First-principles data

Q: What does DFT-r2SCAN give for a (1 0 0) slab of cobalt nickel silicide CoNi2Si6 (space group I4/mmm) (7.6 Å thick film)?
A: The electronic DOS in a window of about ±0.2 eV centered on the Fermi energy is 0.262 states/eV per atom.

Q: What does RPBE give for a (1 1 1) slab of Pt3Al intermetallic (space group Pm-3m) (6.7 Å thick film)?
A: The work function Φ is 5.00 eV.

Q: What does LAK give for the point defect Nb_Ta in tantalum phosphide TaP (space group I4_1md) (1 out of 18) (remark: doubtful: it includes the strain energy of another functional's geometry)?
A: The ΔE_sub is -0.22 eV.

Q: What does rev-vdW-DF2 give for Ga2TeS (space group R3m)?
A: The minimum optical phonon frequency ω_min at the Γ point (imaginary modes negative) is 57.33 1/cm.

Task: estimate the DFT-PBEsol result for altaite (PbTe).
Answer: G_VRH 26.52 GPa, VRH-averaged elastic modulus E 66.51 GPa, stiffness matrix element C11 127.3 GPa, stiffness matrix element C12 3.88 GPa, stiffness matrix element C44 13.83 GPa and Poisson's ratio ν_H in the Hill approximation 0.254
Experimentally, PbTe (Fm-3m) has a shear modulus of 22 GPa (cubic, polycrystal, 293 K, isotropic average from single-crystal data), a Young's modulus of 54.1 GPa (300 K, ultrasonic pulse-echo), a C11 of 107.95 GPa (altaite, 298 K), a C12 of 7 GPa (single crystal, 300 K), a C44 of 13.43 GPa (altaite, 298 K) and a Poisson's ratio of 0.28 (300 K, from measured sound speeds, ultrasonic pulse-echo).

Task: estimate the DFT-r2SCAN result for the (11-20) surface of In2PSb (space group R3m) (8.8 Å film) (remark: doubtful: it includes the strain energy of another functional's geometry).
Answer: surface energy 0.46 J m-2

Task: estimate the DFT-PBEsol result for the point defect N_C (site 2 of 2) in rubidium carbide RbC8 (space group P6/mmm) (12.5% N substitution).
Answer: electronic DOS in a window of about ±0.4 eV centered on the Fermi energy 0.219 states/eV per atom

Task: estimate the AM05 result for Al5Ga3As4Sb4 (space group Pm).
Answer: ΔE_f -0.21 eV atom⁻¹

Task: estimate the DFT-PBEsol result for a (1 0 0) slab of NiCu intermetallic (space group C2/m) (4.0 Å thick film).
Answer: electronic DOS in a window of about ±0.2 eV centered on the Fermi energy 1.225 states/eV per atom, spin polarization around the Fermi energy -47.59 % and largest on-site spin moment 0.287 μB

Task: estimate the DFT-PBE result for the lithium nickel oxide LiNiO2 (space group I4_1/amd).
Answer: electronic DOS in a window of about ±0.2 eV centered on the Fermi energy 0.313 states/eV per atom

Q: What does vdW-DF-cx give for a two-dimensional crystal of hafnium zirconium sulfide Hf2Zr3S10 (space group C2/m) (layer count 1) (remark: doubtful: differences from other cells or methods may come from unequal k-meshes, smearings or other settings)?
A: The direction-averaged hole mass m_h (harmonic mean) is 0.249 m₀.

Q: What does PET-MAD-S 1.6 (machine-learned potential) give for a sheet of TiSnSeS3?
A: The ΔE_f is -0.93 eV atom⁻¹.